First-principles data

BiSF [P63mc]
functional: r²SCAN
theoretical minimum direct energy gap: 2.260 eV

KNaMoO2F4 [P4/nmm], (100) surface, 6.0 Å film
functional: HSE
theoretical minimum direct energy gap: 4.232 eV

ordered In0.6Ga0.4As0.2Sb0.8 [Cm], (010) surface, 8.9 Å film
functional: HISS
theoretical minimum direct energy gap: 1.439 eV

AuO [I41/a], (110) surface, 9.6 Å film
functional: HSE
theoretical minimum direct energy gap: 0.483 eV

AcLaS4, (010)-oriented film, about 8 Å thick (on the ordered crystal's own axes)
functional: HISS
theoretical minimum direct energy gap: 3.023 eV

Cd2Zn3S3Se2 [R3m], (11-20) surface, 8.0 Å film
functional: GGA-PBEsol
theoretical minimum direct energy gap: 1.796 eV

HfTi2SiO8 [Cmm2], (010) surface, 9.7 Å film
functional: rMS-RPBEl
theoretical minimum direct energy gap: 1.530 eV

CdHg2S3 [Cmc21]
functional: HSE
theoretical minimum direct energy gap: 1.001 eV

ordered Mg0.4Zn0.6S0.2Se0.8 [Cm], (010) surface, 4.0 Å film
functional: HSEsol
theoretical minimum direct energy gap: 3.746 eV

Ba2MgAsSb, (100)-oriented film, about 10 Å thick (on the ordered crystal's own axes), with Ca for the outermost Ba
functional: HSE
theoretical minimum direct energy gap: 1.387 eV

LiMgInO3 [Imm2], (010) surface, 8.6 Å film
functional: MGGAC
theoretical minimum direct energy gap: 3.240 eV

ordered GaTe0.25Se0.25S0.5 [Pm]
functional: r²SCAN+D3(BJ)
theoretical minimum direct energy gap: 1.417 eV

SrIn2SnO6 [R-3], (11-20) surface, 8.3 Å film
functional: GGA-PBEsol
theoretical minimum direct energy gap: 1.926 eV

ordered Cd0.25Hg0.25Zn0.5Te [Cm]
functional: r²SCAN+D3(BJ)-ATM
theoretical minimum direct energy gap: 0.881 eV

SnGe2Se2Te [Cmc21], (110) surface, 11.4 Å film
functional: HSEsol
theoretical minimum direct energy gap: 1.430 eV

MgCuP [F-43m]
functional: optB88-vdW
theoretical minimum direct energy gap: 0.950 eV

K2LiScCl6 [I4/m], (100) surface, 3.4 Å film
functional: HISS
theoretical minimum direct energy gap: 4.428 eV

Sb2S3 [P21/m]
functional: HSE06+D3(BJ)
theoretical minimum direct energy gap: 1.514 eV
hole effective mass mh* harmonically averaged over directions: 0.249 mₑ
experiment: Sb2S3 (Pnma): smallest direct gap 1.72 eV (single crystal, optical absorption)

CdI2 [P-3m1], nanosheet, 4 layers
functional: LDA
theoretical minimum direct energy gap: 2.305 eV
experiment: CdI2 (P63mc): smallest direct gap 3.8 eV (at an unstated temperature, by optical reflectivity, on a single crystal)

4H-AgI, nanosheet, 4 layers
functional: r²SCAN
theoretical minimum direct energy gap: 2.130 eV
experiment: bulk AgI (wurtzite, P63mc): band gap 2.8 eV (300 K)

CdSnS2 [P63mc]
functional: LDA
theoretical minimum direct energy gap: 1.261 eV

Ge3N4, (0001)-oriented film, about 8 Å thick, with Sb for the outermost N
functional: r²SCAN
theoretical minimum direct energy gap: 0.868 eV

SnS [P212121], (010) surface, 8.9 Å film
functional: HSE
theoretical minimum direct energy gap: 1.661 eV
experiment: bulk SnS (orthorhombic puckered-layer (Pmcn), Pnma): smallest direct gap 1.28 eV (300 K, polarized reflection/transmission)

PbO [P63mc], nanosheet, 1 layer
functional: rVV10
theoretical minimum direct energy gap: 2.345 eV
experiment: bulk PbO (P4/nmm): smallest direct gap 2.84 eV (300 K, optical absorption)